DFT results

With DFT-r2SCAN, we obtain for cobalt pyrophosphate [#12] a volume per atom of 10.8 Å³ per atom. When Co2P2O7 (C2/m) is measured, the volume is 11.36 Å³/atom (298 K, diffraction).